Formula	Symmetry	System	Functional	Remark	Result
Cs3AgNiO3	No. 107	-	DFT-r2SCAN	-	average volume per atom 26.4 Å³ per atom
Cr3S4-type tricobalt tetraselenide	-	-	DFT-r2SCAN	-	magnetization M 0.00 Bohr magnetons per atom
CaTiN2	No. 59	-	DFT-r2SCAN	-	crystal density 3.61 g/cm³; decomposition energy (negative if stable) -93 meV/atom; energy of cohesion 5.73 eV/atom
monoclinic silver monoxide	-	-	DD-r2SCANH with spin-orbit coupling	-	offset of the lowest direct gap above the band gap computed with DD-r²SCANH 0.25 eV
Co2Ga2S5	No. 5	-	DFT-r2SCAN	-	average volume per atom 20.1 Å³ per atom
LaAl3Ge3	P63/mmc	-	DFT-r2SCAN	-	average volume per atom 23.1 Å³ per atom
EuB2O3F2	P321	-	the Hubbard-I limit (on PBEsol, with multiplets scaled to measurement)	-	f-ion valence in the Hubbard-I approximation 2
ErRuSn	No. 44	-	DFT-PBE	-	bulk modulus 113 GPa
HgTa2O6	P-31m	-	DFT-r2SCAN	-	formation energy per atom -2.46 eV/atom
CuCo2Se2	I4/mmm	-	DFT-r2SCAN	-	formation energy per atom -0.01 eV/atom
Th3P4-type Sm3Te4	-	-	DFT-r2SCAN	4f moments left out	magnetization M 0.00 Bohr magnetons per atom
Co3PtH	No. 221	double counting: fixed, kelvin: 600	PBEsol+DMFT at 600 K with a fixed double counting, paramagnetic	-	paramagnetic DMFT band gap 0.0 eV; DMFT mass enhancement 1/Z 2.3; DMFT Sommerfeld coefficient C_el/T per formula unit 76.3 mJ/(mol K²); maximum persistent local magnetic moment along one axis in the paramagnetic state (DMFT) 0.9 μB; maximum instantaneous local moment along a single axis (DMFT) 1.63 μB